Task: estimate the AM05 result for ZrCo<sub>2</sub> [Fd-3m, no. 227].
Answer: average volume per atom 13.1 Å^3/atom
In the lab, it shows a volume of 13.89 Å³/atom (diffraction).

Task: estimate the LDA result for GeSSe [P3m1].
Answer: polycrystalline shear modulus in the Voigt-Reuss-Hill approximation 14.10 GPa, Hill Young's modulus E<sub>H</sub> 37.96 GPa, single-crystal elastic constant C11 93.12 GPa, single-crystal elastic constant C12 62.89 GPa, single-crystal elastic constant C13 25.34 GPa and single-crystal elastic constant C33 33.49 GPa

Q: What does HSE06 give for Pb2NiWO6 [Fm-3m]?
A: The calculated band gap is 3.59 eV.

Task: estimate the LDA result for CoNiGeSi [Pmn21] (+2.4% uniaxial strain along [010]).
Answer: average volume per atom 12.0 Å^3/atom